Relaxed structures from a DFT study of Pt on Hf's site in HfSiO4 (I41/amd)

They can include metastable forms and reference structures, such as a clean host or a free molecule. Learned potentials proposed many of the starting structures, and made any amorphous part.

A periodic cell (Hf15O64PtSi16), relaxed in r2SCAN with forces of up to 0.13 eV/Å left:
96
Lattice="6.5812 -6.5812 5.9708 6.5812 6.5812 5.9708 -6.5812 -6.5812 5.9708" pbc="T T T"
O -1.219 -1.649 2.649
O 1.219 -1.648 2.65
Si 0 -1.649 3.719
Hf 3.298 1.64 3.733
O 3.33 -2.865 4.149
O 3.331 -0.433 4.149
O 0 -2.859 4.806
O 0 -0.441 4.809
Hf 0 -4.921 5.245
Si 3.377 -1.649 5.231
O -4.508 -4.943 5.633
O -2.076 -4.932 5.649
O 2.077 -4.932 5.648
O 4.508 -4.943 5.632
O 2.078 1.633 5.648
O 4.508 1.645 5.632
O 2.129 -1.649 6.299
O 4.579 -1.647 6.338
Si -3.301 -4.935 6.72
Si 3.301 -4.935 6.719
Hf 0 -1.649 6.686
Si 3.301 1.637 6.72
Hf 6.583 4.934 6.711
O 6.581 -6.112 7.136
O 0 -3.704 7.111
O 6.582 -3.677 7.149
O 6.582 0.379 7.149
O 6.581 2.817 7.139
O 0 -6.135 7.151
Pt 6.583 -1.651 7.17
O -3.298 -6.151 7.801
O 3.298 -6.151 7.801
O -3.314 -3.714 7.795
O 3.314 -3.715 7.795
O 3.315 0.417 7.796
O 3.299 2.853 7.802
Hf -3.277 -8.23 8.212
Hf 3.276 -8.23 8.215
Si 0 -4.908 8.212
Si 6.582 -4.917 8.231
Hf 3.233 -1.649 8.204
Si 6.582 1.62 8.231
O -1.217 -8.231 8.598
O 1.217 -8.231 8.598
O -1.204 -1.65 8.611
O 1.205 -1.65 8.61
O 5.346 -1.653 8.729
O 7.817 -1.654 8.73
O -1.231 -4.857 9.264
O 1.232 -4.857 9.264
O 5.365 -4.92 9.309
O 7.797 -4.921 9.31
O 5.365 1.622 9.309
O 7.798 1.623 9.31
Si 0 -8.231 9.713
Hf 3.282 -4.94 9.708
Si 0 -1.65 9.713
Hf 3.28 1.644 9.709
Hf 9.882 1.644 9.705
Si 6.581 -1.651 9.834
O 3.251 -9.446 10.12
O 3.251 -7.013 10.12
O 3.293 -2.859 10.113
O 9.872 -2.859 10.113
O 3.293 -0.438 10.112
O 9.871 -0.438 10.113
O -0.001 -9.558 10.593
O 0 -6.902 10.59
O -0.001 -2.863 10.792
O 6.581 -2.881 10.842
O 0 -0.436 10.791
O 6.582 -0.417 10.839
Hf 0.001 -11.474 11.164
Si 3.204 -8.23 11.201
Hf 0.002 -4.987 11.164
Hf 6.58 -4.96 11.216
Si 3.288 -1.648 11.2
Si 9.876 -1.649 11.201
O 2.073 -4.936 11.604
O 4.504 -4.948 11.62
O 2.001 -8.228 12.308
O 4.453 -8.23 12.269
O 2.073 -1.649 12.276
O 4.509 -1.648 12.271
O 8.654 -1.649 12.272
O 11.09 -1.648 12.277
Si 3.28 -4.944 12.691
Hf 6.581 -1.651 12.764
O 6.582 -6.176 13.082
O 6.582 -3.746 13.121
O 3.266 -6.165 13.767
O 3.282 -3.728 13.773
Hf 3.349 -8.23 14.172
Si 6.581 -4.972 14.183
O 5.35 -5.023 15.236
O 7.812 -5.022 15.235

A periodic cell (Hf15O64PtSi16, charge +2), relaxed in r2SCAN with forces of up to 0.35 eV/Å left:
96
Lattice="6.5812 -6.5812 5.9708 6.5812 6.5812 5.9708 -6.5812 -6.5812 5.9708" pbc="T T T"
O -1.155 -1.649 2.601
O 1.261 -1.632 2.66
Si 0.03 -1.637 3.716
Hf 3.252 1.65 3.724
O 3.324 -2.846 4.13
O 3.275 -0.413 4.149
O -0.024 -2.842 4.813
O -0.03 -0.425 4.791
Hf -0.02 -4.92 5.227
Si 3.271 -1.638 5.207
O 4.471 -4.95 5.615
O -4.524 -4.9 5.623
O -2.086 -4.92 5.649
O 2.046 -4.884 5.615
O 2.06 1.628 5.628
O 4.494 1.653 5.609
O 2.059 -1.655 6.293
O 4.449 -1.603 6.342
Si -3.316 -4.901 6.712
Si 3.262 -4.911 6.697
Hf -0.01 -1.646 6.689
Si 3.283 1.629 6.704
Hf 6.633 4.983 6.744
O 0.017 -6.144 7.117
O 6.578 -6.071 7.149
O 6.467 -3.615 7.088
Pt 6.288 -1.561 7.087
O 6.382 0.459 7.084
O 6.589 2.86 7.123
O -0.02 -3.708 7.167
O -3.297 -6.113 7.807
O 3.269 -6.131 7.763
O -3.345 -3.658 7.772
O 3.254 -3.7 7.799
O 3.303 0.411 7.79
O 3.289 2.853 7.767
Hf 3.372 -8.22 8.133
Hf -3.249 -8.201 8.233
Si -0.014 -4.955 8.216
Si 6.549 -4.831 8.206
Hf 3.192 -1.636 8.243
Si 6.537 1.654 8.219
O 7.766 -1.594 8.549
O 1.318 -8.234 8.65
O -1.222 -1.637 8.635
O 1.186 -1.635 8.608
O -1.12 -8.03 8.762
O 5.331 -1.738 8.774
O -1.211 -4.968 9.327
O 1.18 -5.012 9.334
O 5.352 -4.854 9.301
O 7.775 -4.853 9.276
O 5.345 1.647 9.309
O 7.776 1.621 9.261
Si 0.132 -8.482 9.69
Hf 3.296 -4.908 9.684
Si -0.004 -1.632 9.704
Hf 3.262 1.636 9.692
Hf 9.865 1.653 9.69
Si 6.649 -1.652 9.779
O 3.393 -9.44 10.032
O 3.461 -6.972 10
O 3.265 -2.848 10.138
O 9.866 -2.845 10.107
O 3.314 -0.435 10.127
O 9.832 -0.435 10.106
O -0.153 -9.769 10.488
O 6.671 -2.856 10.838
O 0.021 -2.848 10.784
O 0.025 -0.468 10.82
O 6.623 -0.418 10.799
Si 3.412 -8.189 11.024
Hf -0.033 -11.591 11.183
Hf 6.563 -4.941 11.201
Hf -0.01 -4.791 11.194
Si 3.323 -1.636 11.226
Si 9.886 -1.637 11.197
O 0.684 -7.6 11.269
O 2.045 -4.951 11.61
O 4.488 -4.926 11.608
O 1.969 -8.085 11.868
O 11.126 -1.636 12.244
O 4.389 -8.232 12.298
O 2.109 -1.626 12.305
O 4.548 -1.642 12.314
O 8.681 -1.637 12.281
Si 3.271 -4.936 12.688
Hf 6.624 -1.628 12.725
O 6.568 -6.167 13.047
O 6.545 -3.704 13.178
O 3.219 -6.183 13.735
O 3.307 -3.719 13.774
Hf 3.35 -8.201 14.244
Si 6.553 -4.993 14.181
O 5.313 -5.153 15.213
O 7.799 -5.062 15.221

A periodic cell (Hf15O64PtSi16, charge -2), relaxed in r2SCAN with forces of up to 0.14 eV/Å left:
96
Lattice="6.5812 -6.5812 5.9708 6.5812 6.5812 5.9708 -6.5812 -6.5812 5.9708" pbc="T T T"
O 1.225 -1.651 2.677
O -1.224 -1.649 2.676
Si 0 -1.649 3.739
Hf 3.3 1.653 3.738
O 3.349 -2.865 4.168
O 3.346 -0.435 4.167
O -0.001 -2.874 4.801
O 0 -0.424 4.801
Hf 0.001 -4.957 5.232
Si 3.348 -1.65 5.265
O -4.504 -4.933 5.64
O -2.077 -4.936 5.646
O 2.078 -4.932 5.645
O 4.505 -4.939 5.638
O 2.078 1.637 5.645
O 4.505 1.635 5.638
O 2.082 -1.651 6.289
O 4.496 -1.647 6.433
Si -3.298 -4.933 6.725
Si 3.298 -4.933 6.724
Hf 0 -1.648 6.712
Pt 6.58 -1.649 6.722
Si 3.298 1.634 6.724
Hf 6.585 4.933 6.734
O 6.579 -3.735 7.016
O 6.582 0.436 7.017
O -0.001 -3.713 7.104
O 6.582 -6.151 7.163
O 0.001 -6.137 7.156
O 6.58 2.853 7.163
O -3.297 -6.153 7.805
O 3.295 -6.152 7.805
O -3.294 -3.725 7.811
O 3.299 -3.726 7.81
O 3.295 0.428 7.81
O 3.3 2.855 7.804
Hf -3.274 -8.231 8.218
Hf 3.273 -8.23 8.221
Si 0 -4.906 8.212
Si 6.582 -4.882 8.184
Si 6.582 1.585 8.184
Hf 3.32 -1.649 8.256
O -1.228 -8.229 8.551
O 1.228 -8.232 8.552
O 1.207 -1.65 8.616
O -1.208 -1.648 8.618
O 7.964 -1.656 8.977
O 5.196 -1.645 8.986
O 5.367 -4.884 9.282
O 7.796 -4.882 9.283
O -1.236 -4.834 9.256
O 1.236 -4.832 9.256
O 5.367 1.584 9.282
O 7.796 1.587 9.282
Si -0.001 -8.231 9.65
Hf 3.279 -4.928 9.712
Si 0 -1.649 9.71
Hf 3.277 1.63 9.711
Hf 9.884 1.63 9.708
Si 6.582 -1.65 9.769
O 3.237 -9.445 10.139
O 3.236 -7.016 10.139
O 3.184 -2.886 10.164
O 9.98 -2.885 10.164
O 3.18 -0.412 10.164
O 9.974 -0.414 10.163
O -0.005 -9.614 10.439
O 0 -6.845 10.436
O -0.001 -2.858 10.801
O 0.001 -0.441 10.802
O 6.581 -2.876 10.869
O 6.588 -0.421 10.867
Hf 0.002 -11.491 11.165
Si 3.234 -8.23 11.237
Hf 0.003 -4.969 11.168
Hf 6.581 -4.922 11.202
Si 3.258 -1.649 11.207
Si 9.906 -1.649 11.208
O 2.077 -4.945 11.61
O 4.504 -4.947 11.616
O 4.502 -8.23 12.258
O 8.676 -1.651 12.265
O 2.067 -1.65 12.317
O 4.489 -1.646 12.262
O 11.099 -1.646 12.317
O 2.084 -8.23 12.402
Si 3.283 -4.947 12.696
Hf 6.582 -1.649 12.696
O 6.583 -6.166 13.074
O 6.58 -3.742 13.127
O 3.285 -6.155 13.781
O 3.286 -3.726 13.774
Hf 3.259 -8.231 14.222
Si 6.581 -4.973 14.182
O 5.345 -5.048 15.227
O 7.817 -5.043 15.226

A periodic cell (Hf15O64PtSi16, charge -4), relaxed in r2SCAN with forces of up to 0.35 eV/Å left:
96
Lattice="6.5812 -6.5812 5.9708 6.5812 6.5812 5.9708 -6.5812 -6.5812 5.9708" pbc="T T T"
O -1.252 -1.62 2.726
O 1.253 -1.62 2.725
Hf 3.301 1.681 3.723
Si 0 -1.634 3.753
O 3.314 -0.409 4.131
O 3.331 -2.859 4.159
O 0 -2.849 4.842
O -0.001 -0.412 4.815
Si 3.311 -1.621 5.22
Hf 0.002 -4.933 5.317
O -4.505 -4.972 5.607
O 4.505 -4.971 5.609
O 4.516 1.625 5.632
O -2.092 -4.919 5.681
O 2.092 -4.919 5.682
O 2.086 1.633 5.663
Pt 6.582 -1.397 6.085
O 2.079 -1.644 6.279
O 4.517 -1.549 6.292
Si -3.326 -4.92 6.723
Si 3.327 -4.92 6.724
Si 3.315 1.633 6.725
Hf 6.581 4.942 6.717
Hf 0.002 -1.7 6.758
O 6.582 -3.853 7.011
O 0 -6.17 7.141
O 0.001 -3.782 7.14
O 6.582 -6.25 7.226
O 6.582 0.664 7.233
O 6.582 3.052 7.328
O -3.308 -6.135 7.798
O 3.308 -6.136 7.799
O -3.41 -3.684 7.763
O 3.408 -3.683 7.764
O 3.369 0.423 7.8
O 3.311 2.855 7.797
Hf -3.263 -8.223 8.22
Hf 3.263 -8.224 8.218
Si 6.581 -4.939 8.189
Hf 3.382 -1.634 8.219
Si 0 -5.044 8.34
Si 6.582 1.799 8.326
O -1.235 -8.28 8.597
O 1.235 -8.279 8.599
O -1.222 -1.686 8.633
O 1.223 -1.685 8.634
O 5.271 -1.644 8.822
O 7.893 -1.645 8.822
O -1.343 -4.647 9.17
O 1.342 -4.648 9.172
O 5.372 -4.916 9.295
O 7.791 -4.916 9.295
O 5.356 1.715 9.389
O 7.807 1.715 9.388
Hf 3.281 -4.901 9.693
Si 0 -1.73 9.725
Si 6.582 -1.64 9.727
Hf 3.279 1.632 9.713
Hf 9.885 1.632 9.716
Si -0.001 -8.239 9.773
O -0.002 -6.502 9.752
O 0 -9.895 10.081
O 3.252 -9.44 10.13
O 3.269 -6.991 10.103
O 3.279 -2.869 10.158
O 9.886 -2.869 10.159
O 3.275 -0.418 10.15
O 9.889 -0.418 10.15
O 0.001 -2.921 10.845
O 6.58 -2.864 10.841
O -0.001 -0.483 10.792
O 6.582 -0.425 10.837
Hf -0.002 -11.515 11.186
Si 3.272 -8.203 11.192
Hf 6.582 -4.944 11.218
Si 3.291 -1.641 11.209
Si 9.872 -1.64 11.209
Hf 0 -5.181 11.274
O 2.066 -4.958 11.603
O 4.496 -4.948 11.635
O 4.503 -8.226 12.252
O 2.066 -8.131 12.263
O 2.089 -1.636 12.303
O 4.508 -1.643 12.278
O 8.655 -1.643 12.277
O 11.074 -1.637 12.304
Si 3.267 -4.948 12.697
Hf 6.583 -1.669 12.737
O 6.581 -6.179 13.057
O 6.582 -3.766 13.132
O 3.212 -6.158 13.771
O 3.27 -3.727 13.769
Hf 3.2 -8.217 14.191
Si 6.581 -4.994 14.21
O 5.283 -5.213 15.151
O 7.879 -5.212 15.153

A periodic cell (Hf15O64PtSi16, charge -3, atomic moments summing to 1 μB), relaxed in r2SCAN with forces of up to 0.19 eV/Å left:
96
Lattice="6.5812 -6.5812 5.9708 6.5812 6.5812 5.9708 -6.5812 -6.5812 5.9708" pbc="T T T"
O -1.239 -1.648 2.68
O 1.239 -1.648 2.68
Si 0.001 -1.646 3.725
Hf 3.299 1.666 3.725
O 3.306 -2.866 4.147
O 3.309 -0.422 4.143
O 0 -2.876 4.781
O 0 -0.419 4.788
Hf 0.001 -4.945 5.231
Si 3.284 -1.642 5.229
O -4.494 -4.962 5.617
O 4.494 -4.963 5.617
O -2.072 -4.924 5.649
O 2.072 -4.924 5.649
O 2.074 1.638 5.649
O 4.497 1.664 5.617
O 2.026 -1.644 6.252
O 4.43 -1.633 6.36
Pt 6.582 -1.607 6.413
Si -3.3 -4.929 6.715
Si 3.3 -4.93 6.715
Hf 0.002 -1.644 6.711
Si 3.3 1.642 6.714
Hf 6.582 4.935 6.719
O 6.582 -3.87 7.035
O 6.582 0.567 7.023
O 0.001 -3.712 7.079
O 6.582 -6.255 7.215
O -0.001 -6.135 7.174
O 6.582 2.949 7.209
O -3.289 -6.146 7.794
O 3.29 -6.146 7.795
O -3.33 -3.715 7.789
O 3.33 -3.715 7.789
O 3.315 0.432 7.794
O 3.3 2.86 7.792
Hf -3.266 -8.226 8.219
Hf 3.266 -8.226 8.216
Si 6.582 -4.961 8.2
Si 0 -4.886 8.213
Hf 3.364 -1.644 8.215
Si 6.582 1.659 8.197
O -1.225 -8.247 8.617
O 1.226 -8.245 8.619
O -1.221 -1.644 8.615
O 1.222 -1.644 8.616
O 5.247 -1.636 8.872
O 7.916 -1.637 8.873
O -1.264 -4.741 9.213
O 1.264 -4.743 9.214
O 5.367 -4.927 9.296
O 7.796 -4.926 9.296
O 5.367 1.626 9.292
O 7.796 1.626 9.292
Hf 3.282 -4.915 9.695
Si 0 -1.642 9.691
Si 6.581 -1.643 9.741
Hf 3.28 1.631 9.697
Hf 9.883 1.631 9.698
Si 0 -8.215 9.775
O 3.277 -9.447 10.118
O 3.274 -7.004 10.114
O -0.002 -6.665 10.245
O 3.255 -2.875 10.155
O 9.909 -2.875 10.155
O 3.249 -0.411 10.153
O 9.915 -0.411 10.153
O 0 -9.723 10.367
O 6.58 -2.866 10.847
O 0 -2.845 10.793
O 0 -0.437 10.787
O 6.581 -0.423 10.854
Hf 0 -11.512 11.2
Si 3.299 -8.223 11.201
Hf 0.001 -4.931 11.185
Hf 6.582 -4.925 11.197
Si 3.287 -1.642 11.205
Si 9.876 -1.642 11.205
O 2.085 -4.918 11.587
O 4.509 -4.944 11.62
O 4.557 -8.226 12.223
O 2.153 -8.215 12.331
O 2.08 -1.643 12.293
O 4.505 -1.641 12.283
O 8.658 -1.642 12.282
O 11.084 -1.643 12.293
Si 3.282 -4.939 12.685
Hf 6.582 -1.646 12.744
O 6.582 -6.157 13.061
O 6.582 -3.735 13.125
O 3.266 -6.15 13.765
O 3.282 -3.721 13.762
Hf 3.217 -8.225 14.187
Si 6.582 -4.97 14.181
O 5.326 -5.076 15.195
O 7.837 -5.075 15.195

A periodic cell (Hf15O64PtSi16, charge -1, atomic moments summing to 1 μB), relaxed in r2SCAN with forces of up to 0.14 eV/Å left:
96
Lattice="6.5812 -6.5812 5.9708 6.5812 6.5812 5.9708 -6.5812 -6.5812 5.9708" pbc="T T T"
O -1.209 -1.649 2.653
O 1.224 -1.649 2.657
Si 0.008 -1.649 3.729
Hf 3.296 1.648 3.737
O 3.315 -2.865 4.149
O 3.316 -0.433 4.149
O 0.011 -2.87 4.8
O 0.011 -0.429 4.8
Hf 0.002 -4.937 5.243
Si 3.332 -1.649 5.235
O -4.508 -4.924 5.642
O -2.076 -4.938 5.65
O 2.076 -4.929 5.649
O 4.503 -4.939 5.635
O 2.076 1.631 5.649
O 4.503 1.642 5.635
O 2.086 -1.649 6.294
O 4.5 -1.649 6.362
Si -3.298 -4.934 6.723
Si 3.298 -4.932 6.723
Hf 0.01 -1.648 6.708
Si 3.297 1.634 6.723
Hf 6.584 4.934 6.722
O 6.581 -6.12 7.146
O 0.003 -3.712 7.117
O 6.55 -3.69 7.111
Pt 6.523 -1.65 7.082
O 6.55 0.393 7.111
O 6.581 2.823 7.148
O -0.001 -6.138 7.158
O -3.298 -6.154 7.8
O 3.299 -6.151 7.801
O -3.288 -3.725 7.808
O 3.3 -3.72 7.807
O 3.301 0.422 7.806
O 3.3 2.853 7.8
Hf -3.272 -8.23 8.214
Hf 3.283 -8.23 8.215
Si 0 -4.912 8.219
Si 6.575 -4.9 8.218
Hf 3.265 -1.649 8.226
Si 6.575 1.603 8.218
O -1.215 -8.23 8.589
O 1.226 -8.229 8.594
O -1.213 -1.649 8.624
O 1.205 -1.649 8.622
O 7.84 -1.649 8.771
O 5.246 -1.648 8.89
O -1.232 -4.861 9.271
O 1.232 -4.866 9.27
O 5.365 -4.906 9.307
O 7.796 -4.902 9.296
O 5.365 1.607 9.307
O 7.796 1.604 9.296
Si 0.005 -8.23 9.701
Hf 3.281 -4.937 9.712
Si -0.005 -1.649 9.718
Hf 3.279 1.64 9.711
Hf 9.88 1.636 9.707
Si 6.579 -1.649 9.811
O 3.292 -9.445 10.115
O 3.291 -7.015 10.115
O 3.228 -2.874 10.144
O 9.892 -2.868 10.13
O 3.228 -0.422 10.144
O 9.892 -0.43 10.13
O -0.001 -9.561 10.572
O -0.001 -6.898 10.572
O 0 -2.863 10.8
O 0.001 -0.435 10.8
O 6.607 -2.878 10.858
O 6.607 -0.421 10.859
Hf -0.001 -11.469 11.174
Si 3.285 -8.23 11.207
Hf -0.001 -4.991 11.174
Hf 6.583 -4.942 11.214
Si 3.272 -1.649 11.206
Si 9.883 -1.649 11.201
O 2.073 -4.954 11.613
O 4.506 -4.941 11.62
O 2.133 -8.23 12.333
O 4.542 -8.231 12.255
O 2.071 -1.649 12.301
O 4.505 -1.648 12.264
O 8.668 -1.649 12.28
O 11.095 -1.649 12.286
Si 3.284 -4.945 12.694
Hf 6.588 -1.65 12.736
O 6.585 -6.166 13.087
O 6.581 -3.74 13.129
O 3.293 -6.154 13.778
O 3.282 -3.725 13.771
Hf 3.301 -8.23 14.164
Si 6.582 -4.967 14.19
O 5.35 -5.017 15.242
O 7.813 -5.013 15.241

A periodic cell (Hf15O64PtSi16, charge +1, atomic moments summing to 0.9 μB), relaxed in r2SCAN with forces of up to 0.43 eV/Å left:
96
Lattice="6.5812 -6.5812 5.9708 6.5812 6.5812 5.9708 -6.5812 -6.5812 5.9708" pbc="T T T"
O -1.218 -1.649 2.647
O 1.217 -1.649 2.648
Si -0.001 -1.649 3.72
Hf 3.294 1.639 3.738
O 3.334 -2.865 4.149
O 3.335 -0.433 4.15
O 0 -2.858 4.808
O -0.001 -0.441 4.809
Si 3.383 -1.649 5.226
Hf -0.001 -4.921 5.25
O -4.515 -4.939 5.634
O -2.079 -4.93 5.649
O 2.079 -4.93 5.648
O 4.514 -4.939 5.632
O 2.079 1.631 5.647
O 4.515 1.642 5.632
O 2.149 -1.65 6.305
O 4.618 -1.649 6.321
Si -3.304 -4.934 6.719
Si 3.305 -4.934 6.718
Hf 0.001 -1.648 6.681
Si 3.305 1.635 6.718
Hf 6.583 4.934 6.714
O 6.581 -6.095 7.131
O -0.001 -3.701 7.11
O 6.581 2.798 7.132
O 0 -6.136 7.154
O 6.578 -3.651 7.153
Pt 6.581 -1.65 7.178
O 6.578 0.353 7.153
O -3.298 -6.146 7.806
O 3.299 -6.145 7.805
O -3.33 -3.704 7.788
O 3.33 -3.706 7.789
O 3.33 0.407 7.789
O 3.299 2.847 7.805
Hf -3.282 -8.23 8.206
Hf 3.277 -8.23 8.207
Si 0.002 -4.905 8.209
Si 6.581 -4.914 8.237
Hf 3.219 -1.649 8.222
Si 6.582 1.616 8.237
O -1.217 -8.231 8.604
O 1.218 -8.231 8.599
O -1.202 -1.649 8.61
O 1.202 -1.649 8.609
O 5.351 -1.649 8.726
O 7.812 -1.649 8.725
O -1.23 -4.855 9.264
O 1.231 -4.85 9.264
O 5.364 -4.913 9.308
O 7.798 -4.913 9.308
O 5.364 1.614 9.308
O 7.798 1.615 9.309
Si 0.003 -8.231 9.707
Hf 3.283 -4.939 9.71
Si 0.001 -1.649 9.713
Hf 3.282 1.642 9.71
Hf 9.878 1.644 9.709
Si 6.581 -1.649 9.842
O 3.248 -9.448 10.12
O 3.248 -7.013 10.121
O 3.292 -2.858 10.114
O 9.874 -2.858 10.113
O 3.292 -0.44 10.114
O 9.874 -0.44 10.113
O -0.002 -9.558 10.595
O -0.002 -6.901 10.592
O -0.001 -2.86 10.793
O 6.582 -2.883 10.841
O -0.001 -0.439 10.793
O 6.583 -0.415 10.842
Hf 0.002 -11.499 11.153
Si 3.199 -8.23 11.194
Hf 0.003 -4.961 11.154
Hf 6.58 -4.959 11.221
Si 3.288 -1.649 11.205
Si 9.877 -1.649 11.204
O 2.066 -4.94 11.605
O 4.502 -4.95 11.619
O 1.958 -8.231 12.285
O 4.431 -8.231 12.276
O 2.071 -1.649 12.279
O 4.51 -1.648 12.276
O 8.655 -1.649 12.273
O 11.093 -1.649 12.28
Si 3.277 -4.945 12.689
Hf 6.584 -1.65 12.758
O 6.581 -6.178 13.081
O 6.582 -3.744 13.124
O 3.25 -6.175 13.759
O 3.283 -3.734 13.777
Hf 3.364 -8.23 14.19
Si 6.583 -4.974 14.18
O 5.352 -5.024 15.236
O 7.812 -5.028 15.235

A periodic cell (Hf15O64PtSi16, charge -1, atomic moments summing to 1 μB), relaxed in r2SCAN with forces of up to 0.14 eV/Å left:
96
Lattice="6.5812 -6.5812 5.9708 6.5812 6.5812 5.9708 -6.5812 -6.5812 5.9708" pbc="T T T"
O -1.22 -1.647 2.649
O 1.223 -1.646 2.651
Si 0.001 -1.644 3.718
Hf 3.291 1.654 3.71
O 3.365 -2.856 4.144
O 3.341 -0.426 4.142
O 0.001 -2.863 4.792
O 0.001 -0.42 4.781
Hf 0.001 -4.949 5.208
Si 3.358 -1.639 5.235
O -4.502 -4.936 5.614
O -2.073 -4.928 5.619
O 2.076 -4.928 5.619
O 4.504 -4.94 5.612
O 2.079 1.639 5.619
O 4.508 1.646 5.617
O 2.109 -1.648 6.278
O 4.529 -1.617 6.4
Pt 6.593 -1.572 6.638
Si -3.293 -4.93 6.699
Si 3.296 -4.93 6.699
Hf 0.002 -1.645 6.693
Si 3.296 1.642 6.702
Hf 6.585 4.949 6.713
O 6.587 -3.69 6.984
O 6.585 0.459 7.008
O 0 -6.136 7.11
O 6.582 -6.12 7.131
O 0.003 -3.711 7.107
O 6.581 2.857 7.122
O -3.298 -6.149 7.779
O 3.301 -6.148 7.78
O -3.283 -3.72 7.784
O 3.283 -3.722 7.786
O 3.303 0.432 7.786
O 3.293 2.863 7.782
Hf -3.28 -8.223 8.19
Hf 3.281 -8.222 8.194
Si 0 -4.926 8.186
Si 6.584 -4.85 8.154
Hf 3.314 -1.643 8.233
Si 6.584 1.617 8.175
O -1.223 -8.195 8.535
O 1.225 -8.195 8.542
O -1.213 -1.646 8.598
O 1.208 -1.644 8.592
O 7.885 -1.672 8.824
O 5.245 -1.672 8.864
O -1.219 -4.915 9.26
O 1.219 -4.923 9.26
O 5.37 -4.865 9.252
O 7.797 -4.87 9.252
O 5.368 1.608 9.26
O 7.799 1.612 9.261
Si -0.002 -8.273 9.614
Hf 3.291 -4.924 9.685
Si 0 -1.652 9.683
Si 6.575 -1.656 9.74
Hf 3.277 1.635 9.687
Hf 9.887 1.638 9.685
O 3.225 -9.437 10.115
O 3.252 -7.006 10.111
O 3.197 -2.877 10.13
O 9.946 -2.875 10.128
O 3.221 -0.418 10.126
O 9.924 -0.422 10.123
O -0.007 -9.629 10.435
O -0.01 -7.01 10.626
O 0.001 -2.868 10.765
O 6.591 -2.869 10.842
O 0.001 -0.452 10.783
O 6.59 -0.422 10.818
Hf 0.002 -11.516 11.144
Hf 0.003 -4.944 11.148
Si 3.237 -8.219 11.202
Hf 6.582 -4.922 11.176
Si 3.262 -1.647 11.184
Si 9.898 -1.647 11.186
O 2.075 -4.941 11.59
O 4.504 -4.939 11.589
O 4.481 -8.23 12.249
O 4.493 -1.649 12.239
O 8.675 -1.647 12.25
O 2.064 -1.641 12.285
O 11.102 -1.642 12.28
O 2.066 -8.194 12.364
Si 3.287 -4.939 12.673
Hf 6.582 -1.644 12.663
O 6.583 -6.165 13.046
O 6.581 -3.733 13.113
O 3.283 -6.15 13.756
O 3.29 -3.718 13.753
Hf 3.264 -8.225 14.201
Si 6.582 -4.975 14.157
O 5.349 -5.056 15.207
O 7.815 -5.049 15.207

A periodic cell (Hf15O64PtSi16, charge -4), relaxed in r2SCAN with forces of up to 0.28 eV/Å left:
96
Lattice="6.5812 -6.5812 5.9708 6.5812 6.5812 5.9708 -6.5812 -6.5812 5.9708" pbc="T T T"
O -1.25 -1.639 2.712
O 1.21 -1.597 2.666
Si -0.004 -1.633 3.745
Hf 3.282 1.686 3.723
O 3.277 -2.828 4.142
O 3.25 -0.397 4.118
O 0.027 -2.874 4.792
O 0.025 -0.427 4.824
Hf 0.017 -4.951 5.235
Si 3.25 -1.6 5.223
O -4.413 -5.061 5.529
O 2.1 -4.942 5.638
O 4.483 1.664 5.63
O -2.038 -4.911 5.662
O 4.54 -4.829 5.672
O 2.062 1.675 5.651
O 1.993 -1.634 6.26
O 4.384 -1.511 6.328
Si -3.293 -4.927 6.698
Si 3.308 -4.918 6.725
Hf -0.008 -1.648 6.72
Si 3.284 1.663 6.716
Hf 6.562 4.98 6.737
O 7.189 -3.976 6.88
O 0.019 -3.722 7.123
O 6.59 0.554 7.091
O 6.455 -6.174 7.199
O 0.014 -6.138 7.172
O 6.583 2.982 7.231
Pt 6.013 -2.635 7.696
O 3.309 -6.152 7.782
O -3.314 -6.137 7.78
O -3.292 -3.718 7.786
O 3.18 -3.731 7.817
O 3.241 0.467 7.805
O 3.297 2.877 7.797
Hf -3.294 -8.201 8.208
Hf 3.271 -8.219 8.225
Si 0.001 -4.914 8.237
Si 6.569 -4.838 8.208
Hf 3.32 -1.624 8.175
Si 6.594 1.682 8.209
O -1.238 -8.218 8.584
O 1.208 -8.234 8.584
O -1.219 -1.656 8.607
O 1.211 -1.662 8.628
O 5.195 -1.249 8.928
O 8.081 -1.371 9.062
O -1.255 -4.87 9.251
O 1.229 -4.883 9.287
O 7.786 -4.937 9.331
O 5.379 1.662 9.313
O 7.811 1.658 9.311
O 5.352 -5.071 9.359
Si -0.015 -8.234 9.707
Hf 3.285 -4.933 9.717
Si -0.013 -1.678 9.707
Si 6.633 -1.622 9.708
Hf 3.307 1.632 9.692
Hf 9.89 1.657 9.718
O 3.257 -9.444 10.124
O 3.25 -7.01 10.113
O 3.303 -2.866 10.132
O 9.943 -2.854 10.146
O 3.173 -0.414 10.127
O 10.086 -0.341 10.229
O -0.024 -9.577 10.545
O -0.015 -6.891 10.546
O -0.018 -2.884 10.794
O 6.555 -2.834 10.842
O -0.007 -0.447 10.778
O 6.576 -0.414 10.887
Hf 0.06 -11.494 11.139
Si 3.28 -8.221 11.219
Hf 6.569 -4.928 11.177
Si 3.266 -1.631 11.184
Si 9.903 -1.617 11.195
Hf -0.005 -5.051 11.262
O 2.091 -4.905 11.611
O 4.507 -4.925 11.641
O 4.596 -8.221 12.182
O 11.082 -1.674 12.324
O 2.062 -1.647 12.282
O 4.479 -1.608 12.267
O 8.667 -1.625 12.258
O 2.18 -8.186 12.364
Si 3.284 -4.916 12.705
Hf 6.574 -1.627 12.689
O 6.579 -6.148 13.083
O 6.573 -3.716 13.108
O 3.322 -6.109 13.797
O 3.274 -3.688 13.767
Hf 3.221 -8.194 14.131
Si 6.573 -4.941 14.166
O 5.344 -4.98 15.214
O 7.81 -4.989 15.209
